First-principles data

| formula | symmetry | system | method | result | measured |
|---|---|---|---|---|---|
| PbGe2O6 | P321 | - | hybrid DFT (HSE06) | theoretical least direct gap 1.88 eV; theoretical band gap with spin-orbit coupling 1.90 eV | - |
| barium phosphide Ba3P | P6_3/mcm | (10-10) face | r2SCAN+rVV10 | surface energy 0.25 J/m2 | - |
| PdAu3Sb4 | P-3m1 | - | DFT (r2SCAN) | volume 23.0 Å³/atom | - |
| NaCl-type CeC | - | - | DFT (r2SCAN) | bulk modulus 122 GPa | - |
| Zn2Sn3O8 | C2/m | - | r2SCANh | theoretical band gap 2.96 eV | - |
| hexagonal HfB2 | - | - | r2SCAN+rVV10 | shear modulus 256 GPa; Young's modulus 578 GPa | shear modulus 228 GPa, Young's modulus 500 GPa (polycrystal) |
| magnesium indium nitride MgIn3N4 | P-43m | - | DFT (r2SCAN) | volume 15.0 Å³/atom | - |
| ZnGeN2 | I-42d | temperature: 300 | Boltzmann equation in the hybrid HSE06 | mean lattice thermal conductivity at 300 K by the Boltzmann equation in HSE06 65.46 W/(m K); lattice thermal conductivity in HSE06 at 300 K in the worst direction 63.0 W/(m K); ratio of the best direction's lattice thermal conductivity to the worst's at 300 K by the Boltzmann equation in HSE06 1.12; mean width of the phonons, as a share of their frequency, at 300 K by the Boltzmann equation in HSE06 0.64 %; share of the lattice thermal conductivity that is tunnelling between modes at 300 K by the Boltzmann equation in HSE06 0.46 % | - |